Compound  Space group  Case  experiment  Functional  Cell volume per atom [Å3/atom]
MnNbO3  R-3  -  -  DFT (r2SCAN)  11.6
Pb₃MgS₄  R3̄m, No. 166  -  -  vdW-DF2  26.6
C16H8O3  P212121  -  -  rVV10  9.8
ZrBa₂S₂Te₂  I4/mmm, No. 139  -3% axial strain in the [001] direction  -  hybrid DFT (HSE06)  30.9
Na₅H₄F  R3̄m, No. 166  +0.5% isotropic strain within the (0001) plane  -  vdW-DF  14.3
Sr₃Pb₃N₂Bi₂  P3̄m1, No. 164  external pressure of 2 GPa  -  DFT-PBEsol  25.7
rhombohedral As  -  +2.4% isotropic strain within the (0001) plane  unstrained As (R-3m): volume = 21.53 Å³/atom (diffraction)  r2SCAN+D3(BJ)  21.8
Nb₂AsP  Cm, No. 8  -1.5% axial strain in the [001] direction  -  DFT (r2SCAN)  16.6
CaLaSeS  P4mm  -  -  hybrid DFT (HSE06)  25.8
Pb₂Al₄CoGd₂  I4/mmm, No. 139  -  -  DFT-PBEsol  20.8
AlFeCu₂O₄  P3̄m1, No. 164  +3% isotropic strain within the (101̄0) plane  -  PET-OMat-S (machine-learned potential)  10.9
GeSn₁₁  P31m, No. 157  -  -  DFT (r2SCAN)  34.2